A Nb_Ti center in ZrTiO4 (zirconium titanate) (Pmn21, no. 31) (1 in 4) was studied in DFT-PBE, where its calculated largest energy gap near the Fermi level equals 3.285 eV and its calculated energy gap between occupied and unoccupied states equals 0.000 eV. Measurements on undoped ZrTiO4 (alloy, Pbcn) find a band gap of 3.65 eV (diffuse reflectance at room temperature).
zinc-blende ZnO was studied in HSE06@PBE, where its calculated largest energy gap near the Fermi level equals 2.349 eV and its calculated energy gap between occupied and unoccupied states equals 2.349 eV. Experimentally, it has a band gap of 3.27 eV (zinc blende).
Within HSEsol, a Cl_O center in normal spinel magnesium orthotitanate (12.5% Cl) is found to have a calculated largest energy gap near the Fermi level of 2.855 eV, a calculated energy gap between occupied and unoccupied states of 2.076 eV, a net μ_spin per cell of 1 μB and a maximum spin magnetic moment on a single atom of 0.564 μB.
Within hybrid DFT (HSE06), TiSnS4 (P-3m1) (under -1.2% of biaxial strain in the (0001) plane) is found to have a calculated largest energy gap near the Fermi level of 0.976 eV and a calculated energy gap between occupied and unoccupied states of 0.976 eV.